Simulation summary

## La₄Ir₃Sn (Pmm2), under 3 GPa pressure
DFT-PBEsol results
volume per atom: 24.1 Å³ per atom

## EuNi₄Sb₂ (I4/mcm)
DFT-PBEsol results
volume per atom: 16.1 Å³ per atom

## InB₃P₃As (Cm)
PET-OMat-S (machine-learned potential) results
volume per atom: 15.6 Å³ per atom

## SrSnO₃ (strontium stannate) (R3̄)
rigid-ion Morse (force field) results
volume per atom: 14.8 Å³ per atom
expt.: SrSnO3 (Pnma): volume = 13.13 Å³/atom (diffraction)

## C₆H₁₈N₈O₆S₂ (P1̄)
MACE-MPA-0+D3(BJ) (machine-learned potential) results
volume per atom: 9.5 Å³ per atom
expt.: volume = 9.19 Å³/atom (100 K, diffraction)

## MgTiSi₂O₇ (C2)
DFT-r2SCAN results
volume per atom: 10.8 Å³ per atom

## InB₆As₇ (R3)
SOGGA results
volume per atom: 15.1 Å³ per atom

## FeCo₂Ga₄ (I4/mmm), biaxial ε_∥ = -2.4%, (001) plane
PET-OMat-S (machine-learned potential) results
volume per atom: 13.2 Å³ per atom

## Zr₄V₅ (I4/mmm)
DFT-r2SCAN results
volume per atom: 18.2 Å³ per atom

## HgPbSe₂ (P4̄m2)
vdW-DF-cx results
volume per atom: 34.2 Å³ per atom

## Ta2V3W (R-3m)
r2SCAN+D3(BJ)-ATM results
volume per atom: 15.4 Å³ per atom

## MgHg₃S₂Se₂ (R3m), biaxial ε_∥ = +2%, (0001) plane
MS-B86bl results
volume per atom: 28.1 Å³ per atom

## Mn₆S₄SeTe (Cm)
DFT-PBEsol results
remark: not the ground state
volume per atom: 22.3 Å³ per atom

## NaZrPO₅ (C2/c)
MACE-MPA-0 (machine-learned potential) results
volume per atom: 13.4 Å³ per atom

## BaMgAg₂Al (I4̄m2), uniaxial strain ε = -0.5% along [110]
DFT-PBEsol results
volume per atom: 24.1 Å³ per atom

## AgAl₄ (R3̄m), uniaxial strain ε = -1.2% along [11̄00]
PET-OMat-S (machine-learned potential) results
volume per atom: 16.6 Å³ per atom

## Ga4B3As7 (R3)
MACE-MPA-0 (machine-learned potential) results
volume per atom: 19.0 Å³ per atom

## rock-salt lead telluride
DFT-PBEsol results
volume per atom: 33.4 Å³ per atom
expt.: volume = 33.61 Å³/atom (298 K, diffraction)

## CaCuCl₄ (I4/mcm)
DFT-r2SCAN results
volume per atom: 22.9 Å³ per atom

## Rh4Ni3PtGe4 (P-43m), at 3 GPa
PET-OMAD-S (machine-learned potential) results
volume per atom: 14.3 Å³ per atom

## Sc3Hf2TiIr6 (Cmmm)
r2SCAN+SOC results
volume per atom: 16.7 Å³ per atom

## Hg₄STe₃ (P4̄3m), biaxial ε_∥ = -0.75%, (001) plane
Stillinger-Weber (force field) results
volume per atom: 31.2 Å³ per atom

## Mg₂Hg₂S₃Te (R3m)
DFT-r2SCAN results
volume per atom: 26.9 Å³ per atom

## Cu₉ZnGa₂ (P4/mmm)
DFT (LDA) results
volume per atom: 11.6 Å³ per atom